First-principles data

Within LDA, Lu3TlC [No. 221] is found to have a formation energy from the elements of -0.58 eV per atom.

Within MACE-MPA-0 (machine-learned potential), YIn3Ge4O14 [No. 166] is found to have a formation energy from the elements of -2.01 eV per atom.

Sr2FeO3H [No. 71] was studied in GGA-PBEsol (remark: doubtful), where its formation energy from the elements equals -1.99 eV per atom.

RbLiZnTe2 [No. 119] was studied in r²SCAN, where its formation energy from the elements equals -1.02 eV per atom.

Within optB88-vdW, Sr4Ag4AsPBi2 [P3m1] (remark: doubtful: it includes the strain energy of another functional's geometry) is found to have a formation energy from the elements of -0.71 eV per atom.

Sr2PbO4 [No. 64] was studied in PBEsol+D3(BJ), where its formation energy from the elements equals -2.32 eV per atom. Measurements on Sr2PbO4 (Pbam) find a formation enthalpy of -1565 kJ/mol (powder, 298.15 K, isoperibol solution calorimetry in 6M HCl).

Within PET-OMAD-S (machine-learned potential), CdIn2SnAs3P [No. 8] (Cm ordered phase, 50% dissimilar pairs) is found to have a formation energy from the elements of -0.13 eV per atom.

Sr2Sc2O5 [No. 123] was studied in GGA-PBEsol, where its formation energy from the elements equals -3.24 eV per atom.

SrMg2La [No. 225] was studied in GGA-PBEsol, where its formation energy from the elements equals -0.04 eV per atom.

K5CuO2Te [No. 123] was studied in SevenNet-0 (machine-learned potential), where its formation energy from the elements equals -1.14 eV per atom.

YAg [No. 63] was studied in SCAN+rVV10, where its formation energy from the elements equals -0.41 eV per atom. In experiments on YAg (Pm-3m), the formation enthalpy is -53.6 kJ/mol.

ordered MgS0.5Se0.5 [No. 156] was studied in PET-MAD-S 1.6 (machine-learned potential), where its formation energy from the elements equals -1.57 eV per atom.

Nb2WReS8 [No. 38] was studied in PET-OMat-S (machine-learned potential) (remark: doubtful: it includes the strain energy of another functional's geometry), where its formation energy from the elements equals -0.84 eV per atom.

Ca5PdAg4 [No. 123] was studied in MS-B86bl (remark: doubtful: it includes the strain energy of another functional's geometry), where its formation energy from the elements equals -0.34 eV per atom.

La2RhCuGe4 [No. 38] was studied in r²SCAN (remark: doubtful: it includes the strain energy of another functional's geometry), where its formation energy from the elements equals -0.82 eV per atom.

Within BLYP, MnGe3SSe3 [No. 8] (remark: not the ground state; doubtful: it includes the strain energy of another functional's geometry) is found to have a formation energy from the elements of -0.19 eV per atom.